crystal, space group, functional, volume [Å³/atom], expt.
ordered Cd0.6Hg0.4S0.8Se0.2, I-4m2, PET-MAD-S 1.6+D3(BJ) (machine-learned potential), 26.0, -
Zr4IrPt3Ga2Al2, Imm2, PBEsol, 16.7, -
CsRbCd2P2, P-3m1, PET-MAD-S 1.6 (machine-learned potential), 31.2, -
CsRb2Na15As6, P31m, PET-OMAD-S+D3(BJ) (machine-learned potential), 26.3, -
Al5NP3As, Imm2, PBEsol, 18.3, -
TaWN2, P3m1, MACE-MPA-0 (machine-learned potential), 12.1, -
La2Ir2RuNi, C2/m, SevenNet-l3i5 (machine-learned potential), 18.7, -
Y3Co2Ni, P4/mmm, PET-OMat-S (machine-learned potential), 18.9, -
Fe2Se2S, C2, PBEsol, 14.7, -
magnesium oxide, P63mc, BEEF-vdW, 12.3, MgO (Fm-3m): volume = 9.34 Å³/atom (diffraction)
InHBr, C2/m, r²SCAN, 32.8, -
AcCuOSe, P4/nmm, r²SCAN, 19.5, -
CsLiSe, P21/m, HSE06, 39.3, -
Nb2W2Mo3, C2/m, PBEsol, 16.0, -
PtIrGeSi3, Cm, r2SCAN+rVV10, 16.0, -
Sr2AlGeP, P21/m, MACE-MPA-0 (machine-learned potential), 29.0, -
ordered In0.5Al0.5P0.25Sb0.75, Cmm2, MACE-MPA-0 (machine-learned potential), 30.1, -
Ba3SrAu8Al4Sn4, I4mm, r²SCAN, 24.1, -
PdNi2Al3, P4/mmm, r²SCAN, 12.6, -
CsKNiCl5, Imm2, r2SCAN+rVV10, 29.2, -
Cu2Ag3Al4, Fmm2, PBEsol, 14.9, -
MnCo3Ga2, Cmmm, PBEsol, 11.3, -
Ca4Cd3Ag, Im-3m, HISS, 28.4, -
Ga5SbAs2Se3, Pmm2, HISS, 24.8, -